Computed values

compound & space group & system & theory & V/N [Å³ per atom] & measured \\
\hline
FeLaNaO$_6$Ta & F$\bar{4}$3m & - & PET-OMat-S (machine-learned potential) & 12.0 & - \\
y-yttrium disilicate & - & +2% [100] uniaxial strain & DFT-PBEsol & 12.8 & unstrained Y2Si2O7 (P21/m): volume 12.79 Å³/atom (diffraction) \\
Ti5Nb2NiSi8 & Pm & +1% biaxial strain in the (001) plane & PET-OMat-S (machine-learned potential) & 15.1 & - \\
CsMnO$_8$Se$_2$ & C2 & - & PBE+U & 18.9 & - \\